Simulation summary

With r2SCAN+rVV10, we obtain for CsTmSnCl6 in P312 a basal-plane hole effective mass of 8.2 m0 and a m_h* along c of 37 m0.
With r2SCAN, we obtain for Sc4GeS3 in I4/mmm a per-atom electron population of the occupied Sc(3d) states of 1.9, a barycentre of the filled part of the Sc 3d band referenced to the Fermi energy of -3.41 eV, a per-atom electron population of the occupied Ge(4s) states of 1.4, a barycentre of the filled part of the Ge 4s band referenced to the Fermi energy of -9.08 eV, a per-atom electron population of the occupied Ge(4p) states of 3.4 and a barycentre of the filled part of the Ge 4p band referenced to the Fermi energy of -2.40 eV.
With r2SCAN+rVV10 shifted to the HSE06 gap, we obtain for In2SiSeS2 in C2/m a theoretical onset–gap separation (E_onset − E_gap) of 0.21 eV, a threshold energy for direct absorption of 10 per micrometer of 2.02 eV, a direct contribution to the absorption coefficient at 589 nm of 11 per μm and a photovoltaic efficiency limit of a 0.5 μm film from direct optical transitions of 27.2 %.
Calculations on Co2GeO4 in R-3m with GW (G0W0 from r2SCAN) yield a theoretical bandgap energy of 2.18 eV. Experiment gives Co2GeO4 (Fd-3m) an optical gap of 3.16 eV (at an unstated temperature, by diffuse reflectance spectroscopy).
With r2SCAN+rVV10, we obtain for GaSr2GeAs in P21/m a CIELAB lightness of 68, a CIELAB a* of -2, a CIELAB b* (+ yellow, − blue) of -1 and a metric chroma C*_ab of 2.
With r2SCAN, we obtain for Fe2NiB2 in P4/mbm a volume per atom of 8.6 Å³/atom.
With r2SCAN+rVV10, we obtain for rhombohedral BN an avg. Bader charge (B) of 2.30 e and an avg. Bader charge (N) of -2.30 e.
Calculations on OsRbCs2O4 in C2 with HSE06 yield a theoretical bandgap energy of 1.71 eV.
With r2SCAN, we obtain for CuNi12B5 in Immm a real part ε_1 of the complex permittivity for 633 nm light of -9.1 and an absorptive part ε_2 of the complex permittivity for 633 nm light of 22.
With r2SCAN, we obtain for SnIr2Ti2 in P4/mbm a ρλ figure of merit along the worst transport axis of 43.1 ×10⁻¹⁶ Ω m².
With r2SCAN, we obtain for Zn2AgMg3 in P4/mmm an absorptive part of the interband relative permittivity at 0.5 eV of 65, an absorptive part of the interband relative permittivity at 0.75 eV of 55, an absorptive part of the interband relative permittivity at 1 eV of 59, an absorptive part of the interband relative permittivity at 1.25 eV of 54, an absorptive part of the interband relative permittivity at 1.5 eV of 32 and an absorptive part of the interband relative permittivity at 2 eV of 13.
With r2SCAN, we obtain for ZnIr3Rh4 in C2/m a Rh 4d partial density of states at the Fermi level per eV per Rh atom of 0.73, an Ir 5d partial density of states at the Fermi level per eV per Ir atom of 0.86 and a Zn 3d partial density of states at the Fermi level per eV per Zn atom of 0.018.
Calculations on NpPbK2Cl8 in P2/m with r2SCAN+U yield an E_form of -1.95 eV/atom.
With HSE06, we obtain for Al3AgK2F12 in R-3m a theoretical minimum direct energy gap of 5.73 eV, a theoretical band-gap energy (incl. SOC) of 5.59 eV and a theoretical min. direct gap (incl. SOC) of 5.61 eV.
With r2SCAN+rVV10, we obtain for Y6Ge3TeSe2 in C2/m a B_0 of 70 GPa.
With r2SCAN, we obtain for Ni6La12Si in Im-3 a shear modulus of 8.4 GPa, an elastic modulus (E) of 23.5 GPa, a negative ratio of transverse to axial strain of 0.40, a D_calc of 6.54 g cm⁻³, a bulk modulus of elasticity of 39.3 GPa and an A^U of 0.38.
With r2SCAN, we obtain for LaRh2GeBi in P4/nmm a Bi 6p partial density of states at the Fermi level per eV per Bi atom of 0.36.
Calculations on AlGaPdSr in R3m with r2SCAN yield a per-atom electron population of the occupied Pd(4d) states of 9.3, a barycentre of the filled part of the Pd 4d band referenced to the Fermi energy of -3.54 eV, a per-atom electron population of the occupied Ga(4s) states of 1.2, a barycentre of the filled part of the Ga 4s band referenced to the Fermi energy of -6.40 eV, a per-atom electron population of the occupied Ga(4p) states of 2.5 and a barycentre of the filled part of the Ga 4p band referenced to the Fermi energy of -2.52 eV.
With r2SCAN+rVV10 shifted to the HSE06 gap, we obtain for Cu3PdCl8 in C2/m a n(589 nm) nearly ⊥ bc of 1.78, a n (λ = 589 nm, E at 3° to c) of 2.22 and a refractive index n_b at 589 nm of 2.49.
With r2SCAN, we obtain for Ti2Ac2O5S2 in I4/mmm an E_form of -3.13 eV/atom.
With r2SCAN, we obtain for BiRbO3 in R-3 an E_form of -1.26 eV/atom.
With r2SCAN, we obtain for Ni9TaY2 in P4/mmm an absorptive part of the interband relative permittivity at 3 eV of 25 and an absorptive part of the interband relative permittivity at 5 eV of 6.9.
With r2SCAN+rVV10, we obtain for Y4LaTe6 in Cmcm a D(E_F) with spin-orbit interaction of 0.38 per eV per atom.
With r2SCAN, we obtain for Ir4ZrMg3 in P4/mmm a ρλ figure of merit along the worst transport axis of 11.4 ×10⁻¹⁶ Ω m².